At the r²SCAN level, Sr2ZnO3 (Pnma, no. 62) shows a heat of formation of -2.54 eV/atom.
At the GGA-PBEsol level, Cd2Si2P3As (C2, no. 5) shows an average volume per atom of 21.5 Å³ per atom.
At the HSE level, LiNi2P2 (I4/mmm) (+3% biaxial strain in the (001) plane) shows a DOS within ~0.2 eV of EF of 0.353 states/eV per atom, an E_strained − E_unstrained of 13.43 meV per atom and an average in-plane stress (tensile positive) of 5.411 GPa.
At the GGA-PBEsol level, BaAuZn2 (R-3m, no. 166) shows a heat of formation of -0.37 eV/atom.
According to r²SCAN, CoTe5 (P2/m, no. 10) (at 1 GPa) has an average volume per atom of 28.4 Å³ per atom.
According to r²SCAN, VMo5 (Cmmm, no. 65) has an average volume per atom of 15.2 Å³ per atom.
At the GGA-PBEsol level, CsGeSbBr6 (P312, no. 149) shows a heat of formation of -1.02 eV/atom.
At the GGA-PBEsol level, In5As2Sb3 (R3m, no. 160) shows a heat of formation of -0.10 eV/atom.
According to BLYP, Sn3Si5 (R3m, no. 160) (at 4 GPa) has an average volume per atom of 25.8 Å³ per atom.
At the r2SCAN+SOC level, Th4N4BrF3 (I4mm, no. 107) (remark: doubtful) shows a direction-averaged hole mass mh (harmonic mean) of 1.204 m_e.
At the PET-MAD-S 1.6 (machine-learned potential) level, Mg2ZrTiN4 (P2/m) shows a heat of formation of -1.60 eV/atom.
According to MS2, δ′-dititanium nitride (I41/amd, no. 141) (remark: doubtful: it includes the strain energy of another functional's geometry) has a heat of formation of -1.35 eV/atom. In experiments on Ti2N (P42/mnm), the formation enthalpy is -397.4 kJ/mol (handbook value quoted as experimental).
According to PET-OMat-S (machine-learned potential), Mn2Mo (I4/mmm, no. 139) (remark: without LO-TO splitting) has a top zone-centre optical mode of 266 1/cm.
According to HSE, FeGeN2 (P63/mmc) has an average volume per atom of 10.3 Å³ per atom.
According to B3LYP, Al2SeSCl2 (Pm) (remark: doubtful: it includes the strain energy of another functional's geometry) has an energy of mixing ΔE_mix (reference states: AlSCl and AlSeCl, both in space group P3m1) of 2.511 meV per atom.
At the GGA-PBEsol level, AlBP2 (R3m, no. 160) (+1.2% shear strain between [1-100] and [0001]) shows an E_strained − E_unstrained of 0.430 meV per atom and a tangential stress of 0.724 GPa.
At the MS-PBEl level, NaCu2 (Fd-3m, no. 227) shows a DOS within ~0.2 eV of EF of 0.272 states/eV per atom.
According to GGA-PBEsol, GaAl2B2N5 (Cm, no. 8) (+3.6% shear strain between [001] and [010]) has a calculated lowest direct band-gap energy E_dir of 2.950 eV.
According to vdW-DF-C09, Cu2ZnGeTe2Se2 (P1) has a heat of formation of -0.12 eV/atom.
At the GGA-PBEsol level, Ba3BSbO3 (P63/mmc) shows a total (electronic + ionic) dielectric constant of 14.4.
At the r2SCAN+SOC level, HfZrSnS6 (R3, no. 146) (at 1 GPa) shows a calculated lowest direct band-gap energy E_dir of 1.308 eV.
According to HISS, Ta2NbIrNi2 (I4mm) has a calculated Eg of 0.00 eV.
At the HSE level, TiVAs (P4/nmm, no. 129) shows an average volume per atom of 15.6 Å³ per atom.
According to DFT-LDA, BaCuIn (P-6m2, no. 187) has a DOS within ~0.2 eV of EF of 0.666 states/eV per atom, a ⟨vF⟩ of 5.222 10⁵ m/s, a Voigt–Reuss–Hill shear modulus of 13.43 GPa, a polycrystalline Young's modulus (Hill) of 36.61 GPa, an elastic stiffness constant C11 of 68.88 GPa and an elastic stiffness constant C12 of 48.08 GPa.
According to HSE, NaIF6 (R-3, no. 148) has a calculated Eg of 4.74 eV.
According to GGA-PBEsol, CdZnTe2 (Pmc21, no. 26) (+1.5% shear strain between [100] and [001]) (remark: without LO-TO splitting) has a top zone-centre optical mode of 179 1/cm.
According to DFT-LDA, PbB2S4 (I422) has a heat of formation of -0.60 eV/atom.
At the DFT-LDA level, Ge3S5Te (P31m) shows a heat of formation of -0.25 eV/atom.
According to GGA-PBEsol, BaSiSe3 (C2/m, no. 12) has a bulk modulus B of 29 GPa.
At the HSE level, Ruddlesden–Popper Cs3Cd2Cl7 shows a heat of formation of -1.72 eV/atom.
According to r²SCAN, Heusler Co2MnGa (+2% biaxial strain in the (111) plane) has a lowest optical phonon frequency at Γ (imaginary shown as negative) of 199.1 1/cm.
At the HSE level, wurtzite boron monophosphide (+1.5% biaxial strain in the (11-20) plane) shows a lowest optical phonon frequency at Γ (imaginary shown as negative) of 225.3 1/cm.